First-principles data

crystal & space group & case & method & remark & result & measured \\
\hline
Ca2SnO4 & Pbam & interstitial Mg & r2SCAN meta-GGA & - & voltage on addition of one Mg atom -0.49 V; relaxation volume Ω_rel of an interstitial magnesium atom 14.8 Å³; net spin moment change of the simulation cell after inserting one magnesium atom 0.00 μ_B & - \\
K1 Nb1 Nd2 O6 & P21/c & (011)-oriented surface, against: TiO2 & r²SCAN+rVV10 & about 0.7 eV more on a face of like energy; 4f levels left out & E_vac − E_VBM (semilocal DFT) 4.11 eV; electron affinity χ from a semilocal functional -0.05 eV & - \\
Cu2Mn3O8 & C2/m & - & r²SCAN+U & - & volume per atom 10 Å3/atom & volume 10.04 Å³/atom (diffraction) \\
ThAl2 & P6/mmm & (11-22) surface & DFT-LDA & - & surface energy σ 1.6 J/m^2 & - \\
Ca2CuSi3 & Fmmm & - & r2SCAN meta-GGA & - & compression modulus 73 GPa & - \\
Os1 P4 Si4 & P1 & - & r²SCAN+rVV10 & - & volume per atom 17 Å3/atom & - \\
Ga2 Ni1 & I4/mmm & - & r2SCAN meta-GGA & - & theoretical Eg 0.0 eV & - \\
N1 Ti4 & Cmmm & (010)-oriented surface & r²SCAN+rVV10 & - & work function 4.0 eV & - \\
In3AsTeSe2 & Cm & - & DD-RSH-CAM with spin-orbit coupling & - & theoretical Eg 1.3 eV & - \\
Ag1 Ca23 Hf4 O32 & P2/m & - & r2SCAN meta-GGA & - & compression modulus 108 GPa & - \\
Au1 In1 Se2 & Fdd2 & - & r²SCAN+rVV10 & - & crystallographic density Dx 7.19 g/cm^3; E_hull (compound itself excluded from the hull) 76 meV per atom; crystal binding energy relative to isolated atoms 3.31 eV/atom & - \\
Nd2MgIr2 & P4/mbm & - & r2SCAN meta-GGA & - & compression modulus 93 GPa & - \\
Be1 Cu2 S4 Sn1 & I-42m & - & r2SCAN meta-GGA & - & compression modulus 82 GPa & - \\
zinc-blende indium monoantimonide & - & - & r2SCAN meta-GGA & - & shear modulus G 23 GPa; E-modulus 58 GPa & shear modulus 22.1 GPa (isotropic average of measured elastic constants), Young's modulus 61.9 GPa (zincblende, isotropic polycrystal average) \\
Fe2 Pt1 & I41/amd & - & r2SCAN meta-GGA & - & enthalpy of formation -0.2 eV/atom & - \\
O1 S1 Zn2 & I-42d & - & r²SCANh & - & enthalpy of formation -1.3 eV/atom & - \\